rock salt SrS (Fm$\bar{3}$m), at 8 GPa | hybrid DFT (HSE06) | calculated band gap E$_g$ 3.1 eV [experiment: SrS (face-centred cubic, Fm-3m) at ambient pressure: band gap = 4.3 eV]
orthorhombic B$_2$NP (Amm2) | GFN1-xTB (tight binding) | G$_{VRH}$ 76.74 GPa | Young's modulus E in the Hill approximation 200.0 GPa | Voigt-Reuss-Hill Poisson ratio ν$_{VRH}$ 0.303 | polycrystalline longitudinal elastic wave velocity v$_l$ 10.23 km s⁻¹ | isotropic aggregate V$_S$ 5.441 km s⁻¹
L10 AuCu (P4/mmm) | DFT (PBEsol) | density of states N(E) averaged over approximately E$_F$ ± 0.2 eV 0.300 states/eV per atom | Fermi velocity averaged over the Fermi surface 9.608 10⁵ m/s | isotropically averaged Drude plasma energy 8.216 eV | basal-plane Drude plasma energy ħω_p 8.140 eV | Drude plasma energy ħω_p along the c axis 8.367 eV | directionally averaged resistivity–mean free path product 8.251 10⁻¹⁶ Ω m²
hexagonal InGaO3 (P63/mmc), +0.8% uniaxial strain along [0001] | PET-OMat-S (machine-learned potential) | average volume per atom 12 Å^3/atom [experiment: unstrained InGaO3 (P63/mmc): volume = 11.42 Å³/atom (diffraction)]
alpha-Ti (P6$_3$/mmc) | DFT (r2SCAN) | density of states N(E) averaged over approximately E$_F$ ± 0.2 eV 0.902 states/eV per atom | Fermi velocity averaged over the Fermi surface 3.160 10⁵ m/s | isotropically averaged Drude plasma energy 3.918 eV | basal-plane Drude plasma energy ħω_p 3.860 eV | Drude plasma energy ħω_p along the c axis 4.032 eV | directionally averaged resistivity–mean free path product 11.98 10⁻¹⁶ Ω m² [experiment: plasma energy = 2.52 eV (Drude fit by eye to infrared optical constants)]
tetragonal YGaN$_2$ (P$\bar{4}$m2), +0.75% biaxial strain in the (110) plane | DFT (PBEsol) | unit-cell edge length a 3.453 Å | lattice parameter c 4.869 Å | mass per unit volume 5.340 g cm⁻³ | average distance from each atom to its closest neighbor 2.068 Å | shortest Ga–neighbor distance in the first coordination shell 2.018 Å | distance from Ga to its farthest first-shell neighbor 2.018 Å
gahnite (ZnAl$_2$O$_4$), +2.4% uniaxial strain along [001] | rigid-ion Morse (force field) | average volume per atom 9 Å^3/atom [experiment: unstrained ZnAl2O4 (Fd-3m): volume = 9.44 Å³/atom (diffraction)]
ilmenite-type MgTiO$_3$ | DFT (r2SCAN) (remark: doubtful) | effective mass of electrons 3.81 mₑ
NaCl-type LaAs | DFT (PBEsol) | average volume per atom 29 Å^3/atom [experiment: volume = 28.72 Å³/atom (diffraction)]
Ti$_2$CSn MAX phase (P6$_3$/mmc), -2% uniaxial strain along [0001] | PET-OMat-S (machine-learned potential) | energy relative to the unstrained structure 5.294 meV atom⁻¹ | uniaxial stress (tension positive) -5.464 GPa
beta1-Ni$_3$Si, -1.6% uniaxial strain along [110] | DFT (PBEsol) | mass per unit volume 8.238 g cm⁻³ | average distance from each atom to its closest neighbor 2.408 Å | shortest Si–neighbor distance in the first coordination shell 2.408 Å | distance from Si to its farthest first-shell neighbor 2.451 Å | average transverse strain 0.439 % [experiment: unstrained Ni3Si (Pm-3m): density = 7.87 g/cm³]
AlAs, +1.6% biaxial strain in the (111) plane, other dimensions held | GFN1-xTB (tight binding) | energy relative to the unstrained structure 5.012 meV atom⁻¹ | mean in-plane stress σ$_∥$ (positive = tensile) 2.273 GPa
cubic NaLi$_3$Br$_4$ (Pm$\bar{3}$m) | PBE+D3(BJ) | average volume per atom 21 Å^3/atom
trigonal PdPtSn$_2$ (P$\bar{3}$m1) | PET-OMat-S (machine-learned potential) (remark: without LO-TO splitting) | ω$_{max}$(Γ) 195 cm^-1
cubic LiZnP (F$\bar{4}$3m), -0.5% uniaxial strain along [001] | r2SCAN+D3(BJ) | energy relative to the unstrained structure 0.191 meV atom⁻¹ | uniaxial stress (tension positive) -0.712 GPa
zinc-blende CdS (F-43m), -3.6% biaxial strain in the (001) plane, other dimensions held | DFT (PBEsol) | effective mass of electrons 0.12 mₑ [experiment: unstrained CdS (P63mc): electron mass = 0.2 m_e (300 K)]
trigonal TiNbSi (P3m1) | DFT (PBE) | density of states N(E) averaged over approximately E$_F$ ± 0.2 eV 0.753 states/eV per atom | Fermi velocity averaged over the Fermi surface 3.647 10⁵ m/s
alpha-Zr (P63/mmc), at 2 GPa | EAM (force field) | average volume per atom 23 Å^3/atom [experiment: Zr (P63/mmc) at ambient pressure: volume = 23.28 Å³/atom (diffraction)]
NaNCO (R3m), at 7.5 GPa | PW91 | effective mass of electrons 0.62 mₑ
AlB2-type TiB$_2$, at 5 GPa | DFT (PBEsol) | unit-cell edge length a 3.003 Å | lattice parameter c 3.162 Å | mass per unit volume 4.674 g cm⁻³ | average distance from each atom to its closest neighbor 1.938 Å | shortest Ti–neighbor distance in the first coordination shell 2.346 Å | distance from Ti to its farthest first-shell neighbor 2.346 Å [experiment: TiB2 (AlB2 type, P6/mmm) at ambient pressure: a = 3.03, c = 3.21 Å; TiB2 (hexagonal, hP3, P6/mmm) at ambient pressure: density = 4.5 g/cm³]
ceria (CeO2) (Fm-3m), +1% uniaxial strain along [111] | LAK | energy relative to the unstrained structure 0.393 meV atom⁻¹ | uniaxial stress (tension positive) 1.304 GPa
4H-Ge (P63/mmc) | PET-OMAD-S (machine-learned potential) | average volume per atom 23 Å^3/atom [experiment: Ge (Fd-3m): volume = 22.63 Å³/atom (298 K, diffraction)]
trigonal VNbCB (P3m1) | DFT (PBEsol) | elastic Debye temperature θ$_D$ 739.4 K
rock salt YSe (Fm$\bar{3}$m), +1% biaxial strain in the (001) plane | DFT (PBE) | density of states N(E) averaged over approximately E$_F$ ± 0.2 eV 0.525 states/eV per atom | Fermi velocity averaged over the Fermi surface 7.955 10⁵ m/s | energy relative to the unstrained structure 2.938 meV atom⁻¹ | mean in-plane stress σ$_∥$ (positive = tensile) 1.977 GPa